Simulation summary

formula & space group & system & functional & result & observed \\
\hline
MgZn$_{2}$Si$_{3}$N$_{6}$ & No. 8 & - & PBE+D3(BJ) & theoretical density 4.230 g/cm³; ⟨d$_{NN}$⟩ 1.779 Å; lattice parameter a 5.292 Å; unit-cell parameter b 9.164 Å; c lattice constant 5.525 Å; conventional unit cell angle β 108.6 ° & - \\
gallium orthoniobate & No. 12 & (100) facet, t$_{film}$ = 6.0 Å & DFT (LDA) & CBM depth below vacuum 4.28 eV & - \\
Sr$_{2}$HfZrO$_{6}$ & No. 87 & (100) facet, t$_{film}$ = 8.7 Å & DFT (PBE) & ⟨d$_{NN}$⟩ 2.127 Å; film thickness (nucleus to nucleus) 7.745 Å; shortest interatomic distance 1.931 Å & - \\
CoIrPdNi$_{5}$Si$_{8}$ & No. 6 & - & DFT (LDA) & near-Fermi-level density of states (DOS, window half-width ≈ 0.4 eV) 0.287 states/eV per atom & - \\
Ge2CO2 & I-4m2 & - & PBE0@PBE & calculated minimum direct band gap 3.568 eV & - \\
Mg$_{3}$AlSi$_{8}$ & No. 166 & - & PET-OMat-S (machine-learned potential) & incompressibility 62 GPa & - \\
CsAgCl$_{2}$ & No. 123 & - & DFT (PBEsol) & calculated band gap E$_{g}$ 1.42 eV & CsAgCl2 (Cmcm): optical gap = 4.17 eV (powder, UV-vis spectrum) \\
NbMo$_{2}$CN$_{2}$ & No. 156 & - & DFT (r2SCAN) & calculated band gap E$_{g}$ 0.00 eV & - \\